{"formula": "Rb2AuCl", "sg": "Cmcm", "case": "+1.2% uniaxial strain along [010]", "xc": "TM", "calculated smallest direct gap [eV]": 0.210}
{"formula": "ilmenite-type MgGeO3", "sg": "R-3", "case": "-1.5% biaxial strain in the (10-10) plane", "experiment": "unstrained MgGeO3 (Pbca): optical gap 5.68 eV (polycrystal, 295 K, diffuse reflectance)", "xc": "ωB97X", "calculated smallest direct gap [eV]": 11.44}